Computed values

When Hf3S5Se (Cm) is calculated with DFT-LDA (remark: doubtful: it includes the strain energy of another functional's geometry), the formation energy from the elements is -1.63 eV per atom. We ran HSE06+D3(BJ) on C₆H₄BCl₃N₂Se (C2/m, monoclinic) (at a pressure of 1.5 GPa) and found that its V/N is 12.9 Å³ per atom. When C6H4BCl3N2Se (C2/m) at ambient pressure is measured, the volume is 14.43 Å³/atom (296 K, diffraction). When BrClPb (Cmmm, orthorhombic) (in the CaBrCl lattice) is calculated with rev-vdW-DF2 (remark: doubtful), the effective mass of electrons is 0.27 m0. When AuLiTi (I4mm, tetragonal) is calculated with GGA-PBEsol (remark: not the ground state), the V/N is 15.4 Å³ per atom. We ran r²SCAN+SOC on Ca3Zn3Hg (Imm2) (remark: doubtful: it includes the strain energy of another functional's geometry) and found that its formation energy from the elements is -0.35 eV per atom. We ran GGA-PBEsol on C₃Mo₄Ta₂ (C2/m, monoclinic) (-0.8% (001) biaxial strain) and found that its density of states within about 0.2 eV of the Fermi energy is 0.427 states/eV per atom, its energy relative to the unstrained structure is 2.696 meV/atom and its avg. in-plane stress (+ = tension) is -3.962 GPa. We ran optB88-vdW on double perovskite La₂LiO₆Ru and found that its net magnetization is 0.30 Bohr magnetons per atom. When Bi₄Pt₄Ti₃ (I-42m, tetragonal) (+2% (100) biaxial strain) is calculated with PET-OMAD-S (machine-learned potential), the V/N is 22.8 Å³ per atom. When CdPbSTe (R3m, rhombohedral) is calculated with MS1, the V/N is 35.0 Å³ per atom. We ran revTPSS on In₂Mo₂O₈Pb (R-3m, rhombohedral) and found that its effective mass of electrons is 1.69 m0. We ran r²SCAN on Al₃Hf₂Zr₂ (P6/mmm, hexagonal) (biaxially strained by +2% in the (0001) plane, cell otherwise fixed) and found that its density of states within about 0.2 eV of the Fermi energy is 0.439 states/eV per atom, its energy relative to the unstrained structure is 13.18 meV/atom and its avg. in-plane stress (+ = tension) is 5.301 GPa. When AuI₄Tl (C2/m, monoclinic) is calculated with HSE (remark: doubtful), the hole eff. mass (directional harmonic avg.) is 1.451 m0. When AsLu₈P₃Sb₄ (I4/mmm, tetragonal) (in the Sc₈AsP₃Sb₄ lattice) is calculated with r²SCAN, the average nearest-neighbor distance is 2.809 angstrom and the mean distance d_avg of the 6 nearest atoms from the Lu site is 2.820 angstrom. When Y4Ga3Sn (Pmm2) is calculated with r²SCAN, the V/N is 24.8 Å³ per atom. When C₄H₁₀Cl₂N₁₀Zn (C2/c, monoclinic) (at a pressure of 4 GPa) is calculated with HSE, the theoretical bandgap is 5.70 eV. When Al₂Co₃Mn (P-3m1, trigonal) (uniaxial [0001] strain of -1.5%) is calculated with PET-OMat-S (machine-learned potential), the energy relative to the unstrained structure is 2.827 meV/atom and the tension-positive uniaxial stress is -5.319 GPa. When a sheet of SbScSe₃ is calculated with GGA-PBEsol, the lowest ω_opt(Γ) (< 0 if imaginary) is 58.19 cm⁻¹. When CoCuAuNi2 (P4mm) (+1.6% biaxial strain in the (001) plane, other dimensions held) is calculated with HISS, the theoretical bandgap is 0.00 eV. When 87R-CSi (R3m, rhombohedral) (-2.4% (11-20) biaxial strain) is calculated with GGA-PBEsol, the V/N is 9.9 Å³ per atom. When unstrained CSi (R3m) is measured, the volume is 10.36 Å³/atom (diffraction). We ran r²SCAN on O₆Pb₂SnTi (Fm-3m, cubic) and found that its a-axis length is 8.021 angstrom, its theoretical density is 8.713 g/cc, its average nearest-neighbor distance is 2.145 angstrom and its shortest Pb–X distance (X any atom) is 2.836 angstrom. When Nb2CoAl4 (Cm) (spins ferromagnetic) is calculated with DFT-LDA, the net magnetization is 0.04 Bohr magnetons per atom. We ran DFT-LDA on CoMn₂Si (I4/mmm, tetragonal) and found that its net magnetization is 0.75 Bohr magnetons per atom. We ran r²SCAN on BrCl₅Cs₂Ge (I4mm, tetragonal) (uniaxial [001] strain of +1.5%) and found that its effective mass of electrons is 0.63 m0. We ran HSEsol on Ir₄P₄SSe₃ (R3, rhombohedral) and found that its effective mass of electrons is 0.59 m0. We ran PBE0 on C₈H₁₀S₄ (P2₁, monoclinic) and found that its theoretical bandgap is 3.77 eV. When BaF₆Ru (R-3m, rhombohedral) is calculated with vdW-DF, the net magnetization is 0.25 Bohr magnetons per atom. When CoMg₂Sc₂ (I4/mmm, tetragonal) is calculated with GGA-PBEsol, the lowest ω_opt(Γ) (< 0 if imaginary) is 113.4 cm⁻¹. When K₂S₃Si (C2/m, monoclinic) is calculated with GGA-PBEsol (remark: without LO-TO splitting), the highest Γ-point phonon frequency is 578 cm⁻¹. When Mg2PbZnTe4 (Cm) is calculated with PET-OMAD-S (machine-learned potential), the lowest ω_opt(Γ) (< 0 if imaginary) is 30.33 cm⁻¹. When GeO₂ (C2/m, monoclinic) (uniaxial [001] strain of +0.5%) is calculated with HSE, the theoretical lowest direct band-gap energy E_dir is 5.589 eV, the energy relative to the unstrained structure is 0.048 meV/atom and the tension-positive uniaxial stress is 0.135 GPa. In the lab, unstrained GeO2 (rutile, P42/mnm) shows a band gap of 4.68 eV. When ordered Cd₀.₈Zn₀.₂S (R3m, rhombohedral) (+0.8% (0001) biaxial strain) is calculated with r²SCAN, the strain along the (0001) plane normal is -0.684 %. We ran HSE on AlB₅N₄P₂ (R3, rhombohedral) and found that its onset of the high-absorption region (α ≥ 10/μm) is 4.230 eV, its R(589 nm) is 19.71 %, its index of refraction at 589 nm is 2.597, its optical extinction coefficient at a wavelength of 589 nm is 0.000, its index of refraction at 193 nm is 2.930 and its optical extinction coefficient at a wavelength of 193 nm is 1.470.